Compound  Symmetry  System  Method  Remark  Result  measured
Ge₄C  #2  substitutional In impurity at the Ge site (In_{Ge}) (site 4 of 4), site fraction 1/24  DFT (LDA)  -  density of states within about 0.4 eV of the Fermi level 0.096 states/eV per atom  -
Au₆Cu₅(001) surface  #71  17.8 Å thick film  HSEsol  -  work function 4.96 eV  -
InGeTe₃  #11  -  SOGGA  -  density of states within about 0.2 eV of the Fermi level 0.355 states/eV per atom  -
Mn₂CoAl₂B₂(100) surface  #65  4.3 Å thick film  DFT (r2SCAN)  -  mean distance to the nearest neighbour 2.116 Å; distance between the film's outermost nuclei 3.166 Å; shortest distance between two atoms 1.758 Å  -
SrPd₄In  #216  -  DFT (r2SCAN)  -  density of states within about 0.4 eV of the Fermi level 0.406 states/eV per atom  -
ordered Mg₀.₁₂₅Cd₀.₁₂₅Zn₀.₇₅S  #111  neutral S vacancy (V_{S}) (next to 1 Mg and 3 Zn), pure-element reservoirs, 32-atom supercell  DFT-PBEsol  -  defect formation energy 3.73 eV  -
TaMo₃Rh₂Co₂  #42  -  DFT (r2SCAN)  -  energy of formation -0.06 eV per atom  -
MgY₂CoC  #123  substitutional Pd impurity at the Co site (Pd_{Co}), 25% Pd substitution  vdW-DF3-opt2  -  density of states within about 0.4 eV of the Fermi level 0.656 states/eV per atom  -
Zr₂AgIn  #123  -  PET-MAD-S 1.6 (machine-learned potential)  -  volume 20.8 Å³ per atom  -
HfAg4Zn5  P4/mmm  (110) surface, 6.5 Å film  DFT-PBEsol  -  density of states within about 0.2 eV of the Fermi level 0.443 states/eV per atom  -
VRh₂Ga  #123  neutral Ga vacancy (Vac_{Ga}), pure-element reservoirs, 32-atom supercell  hybrid DFT (HSE06)  doubtful: it includes the strain energy of another functional's geometry  defect formation energy 2.48 eV  -
HfZr₂Ti₃Sn₃  #38  -  DFT (r2SCAN)  -  density of states within about 0.4 eV of the Fermi level 0.665 states/eV per atom; energy of mixing from ZrTiSn and HfTiSn in the P-62m structure 0.320 meV/atom  -
Ba₂CuO₃(100) surface  #71  3.8 Å thick film  PBEsol+DMFT  -  theoretical band gap 1.20 eV  -
scheelite lutetium vanadate  -  substitutional Cu impurity at the vanadium site (Cu_{V}), site fraction 1/4  hybrid DFT (HSE06)  doubtful: the cell isn't fully relaxed  theoretical widest gap near the Fermi level 0.882 eV; theoretical gap between filled and empty levels 0.882 eV; net spin moment of the cell 4 μB; largest spin moment on one atom 0.929 μB  undoped LuVO4 (I41/amd): band gap 3.79 eV (normal-incidence reflectance maximum)
SnSi7Ge8  P-4m2  Al substituting for Si (site 3 of 4), 1 in 14  hybrid DFT (HSE06)  -  substitution energy 0.34 eV  -
NbNi₂Al₅  #139  -  HISS  -  theoretical band gap 0.00 eV  -
Pd2B  Pnnm  Ni substituting for Pd, 25% Ni  optB86b-vdW  -  density of states within about 0.4 eV of the Fermi level 0.301 states/eV per atom  -
rock-salt scandium monosulphide  -  substitutional Hf impurity at the Sc site (Hf_{Sc}), site fraction 1/16  DFT (r2SCAN)  -  substitution energy 1.66 eV  -
UCuSb₂(100) surface  #129  6.4 Å thick film  DFT-PBEsol  -  net moment 0.58 μB per atom  -
Hg₃ZrSe₂Cl₆  #14  substitutional Ga impurity at the Hg site (Ga_{Hg}) (site 1 of 2), 16.7% Ga substitution  EV93  -  net spin moment of the cell 1.016 μB; largest spin moment on one atom 0.296 μB  -
Zr₆Fe₇  #166  -  PBEsol+SOC  -  net moment 0.64 μB per atom  -
LaH₂I  #164  2D sheet, 2 layers thick  rVV10  -  ionization potential 6.24 eV  -
Mo₂Ru₃Co₃  #187  substitutional Mn impurity at the Mo site (Mn_{Mo}) (site 2 of 2), site fraction 1/6  DFT (r2SCAN)  -  substitution energy 1.10 eV  -
PdNi₂Sn₄  #12  -  DFT-PBEsol  -  volume 18.4 Å³ per atom  -
PdNb2Se6  C2/m  neutral Nb interstitial, 27-atom cell, from the pure elements  SevenNet-l3i5 (machine-learned potential)  doubtful: it includes the strain energy of another functional's geometry  defect formation energy 0.09 eV  -
CrGaAl₂  #139  neutral Ga antisite on the Cr site (Ga_{Cr}), supercell size: 32 atoms  DFT (LDA)  -  density of states within about 0.4 eV of the Fermi level 0.397 states/eV per atom; spin polarisation near the Fermi level 3.72 %; net spin moment of the cell 3.151 μB; largest spin moment on one atom 2.364 μB  -
PtCoGe  -  (010) film, about 9 Å thick (on the ordered crystal's own axes)  MS-PBEl  -  density of states within about 0.2 eV of the Fermi level 0.778 states/eV per atom  -
Al2NP  P-4m2  neutral P interstitial, 32-atom cell, from the pure elements  DFT-PBEsol  -  defect formation energy 1.68 eV  -
BeCdSe₂  #122  substitutional Mg impurity at the Be site (Mg_{Be}), site fraction 1/8  DFT (LDA)  doubtful: it includes the strain energy of another functional's geometry  substitution energy -0.66 eV  -
K2SnBr4  C2/m  (110) surface, 8.1 Å film  DFT (r2SCAN)  -  ionization potential 6.12 eV  -
Sr₄Sb₂N  #139  -  DFT-PBEsol  without LO-TO splitting  top optical phonon 336 cm⁻¹  -
Ni5CuGe2  Pbam  neutral Ni-on-Cu antisite, 32-atom cell  hybrid DFT (HSE06)  -  density of states within about 0.4 eV of the Fermi level 0.281 states/eV per atom  -